Calculated properties

TaV2Fe3 (P4/mmm, #123), neutral vacant Fe site (4-fold site), calculated in a cell of 24 atoms by r2SCAN (remark: doubtful) => mean radial shift ⟨Δr⟩ of the defect's first neighbours (negative if inward) -0.059 Å, maximum host-atom displacement 0.162 Å
In3Al2N2P3(11-20) (R3m, #160), 5.7 Å slab by HSE12 => theoretical E_gap 1.74 eV
BaVF6 (R-3, #148) by TASK => largest single-site spin moment (m_max) 1.039 μ_B
ThSe (Pm-3m) by r2SCAN => DOS near E_F (about ±0.2 eV) 0.422 states/eV per atom, average band velocity magnitude at E_F 6.751 10⁵ m/s
In2Ga3Al3Sb8 (P1, #1), neutral In-on-Al antisite (site 2 of 3), calculated in a cell of 32 atoms by TM => theoretical widest band gap in the vicinity of the Fermi level 0.302 eV, theoretical E_LUMO − E_HOMO 0.302 eV
NiAu6Cu5(001) (Immm, #71), 11.9 Å slab by PBEsol => DOS near E_F (about ±0.2 eV) 0.371 states/eV per atom
Pt6AuGa (P4/mmm, #123) by r²SCAN-L => DOS near E_F (about ±0.4 eV) 0.865 states/eV per atom
Yb2CdS4 (I41/amd), In substituting for Cd, 1 in 4 by r2SCAN => DOS near E_F (about ±0.4 eV) 3.159 states/eV per atom
NbNi2Te2Se (P-1, #2), neutral Se-on-Nb antisite, 36-atom simulation cell, with respect to the elemental phases by rVV10 => E_form 2.79 eV
ScZr2InN (P4/mmm, #123), neutral vacant Zr site, calculated in a cell of 30 atoms by r2SCAN => mean radial shift ⟨Δr⟩ of the defect's first neighbours (negative if inward) -0.004 Å, maximum host-atom displacement 0.163 Å
MgCd5S2Se4 (R3, #146), As at the Se position (next to 3 Cd and 1 Mg), 1 out of 8 by vdW-DF2 (remark: doubtful: the moment doesn't fit the electron count, so bands are partly filled on this k-mesh) => total spin magnetic moment of the cell 0.779 μ_B, largest single-site spin moment (m_max) 0.193 μ_B
ThFe2Ge2(101) (I4/mmm, #139), 11.3 Å slab by HSE06 => vacuum work function 4.58 eV
15R-ZnS, Bi at the Zn position (site 4 of 5), 1 out of 15 by HSE06 (remark: doubtful: a missing or small moment may come from starting with too little spin, or none) => theoretical widest band gap in the vicinity of the Fermi level 1.483 eV, theoretical E_LUMO − E_HOMO 0.000 eV [lab value: undoped ZnS (β, F-43m): band gap = 3.6 eV (0 K)]
ThNAt (P4/nmm, #129) by MS0 => m_e* 0.75 m_e
Hf6In5Sb (Cmmm, #65) by PET-OMat-S (machine-learned potential) (remark: without LO-TO splitting) => maximum zone-center phonon frequency (no LO-TO splitting) 162 cm^-1
ilmenite-type ZnSnO3 (R-3, #148), Mn at the Sn position, 1 out of 8 by PBEsol => total spin magnetic moment of the cell 3 μ_B, largest single-site spin moment (m_max) 2.502 μ_B
Mg2Rh (Cmcm), (001) surface, 13.4 Å film by WC (remark: doubtful: it includes the strain energy of another functional's geometry) => surface energy γ 1.05 J m-2
LaCo2Zn5, (010) film, about 7 Å thick (on the ordered crystal's own axes), with Ga for the outermost Zn by WC => theoretical E_gap 0.00 eV
VMnFeGa(110) (F-43m, #216), 4.0 Å slab by r2SCAN (remark: doubtful) => DOS near E_F (about ±0.2 eV) 0.655 states/eV per atom, spin polarization P close to the Fermi level -6.94 %, largest single-site spin moment (m_max) 3.720 μ_B
Pd15AuIn4 (P4/mmm, #123), neutral Au-on-Pd antisite (site 1 of 6), 40-atom simulation cell, with respect to the elemental phases by r2SCAN (remark: doubtful) => E_form -0.16 eV
wurtzite AlN, Cr at the Al position, 1 out of 36 by HSE12s => theoretical widest band gap in the vicinity of the Fermi level 2.082 eV, theoretical E_LUMO − E_HOMO 1.136 eV, total spin magnetic moment of the cell 3 μ_B, largest single-site spin moment (m_max) 2.870 μ_B [lab value: undoped AlN (wurtzite, P63mc): band gap = 6.2 eV (298 K)]
RuCo2Cu (I-4m2, #119) by rev-vdW-DF2 => DOS near E_F (about ±0.2 eV) 1.538 states/eV per atom, average band velocity magnitude at E_F 1.723 10⁵ m/s, spin polarization P close to the Fermi level -33.20 %, largest single-site spin moment (m_max) 1.681 μ_B
InGaSb2 (Pmc21), Pb substituting for In, 1 in 8 by PET-OMat-S (machine-learned potential) => substitutional energy 0.71 eV
CsBr3 (Pnma, #62) by HSE06 => E_form -1.09 eV per atom [lab value: formation enthalpy = -432.6 kJ/mol (298.15 K, National Bureau of Standards evaluation of measurements)]